[r²SCAN] DyO2Rb (#166): V/N = 17 A^3/atom; vs experiment: volume 16.96 Å³/atom (diffraction)
[r²SCAN+rVV10] K2RhCl5·H2O (#62): V/N = 20 A^3/atom
[r²SCAN] Cu2GaSr2 (#71): V/N = 24 A^3/atom
[r²SCAN+rVV10] AgBr2Na (#123): V/N = 24 A^3/atom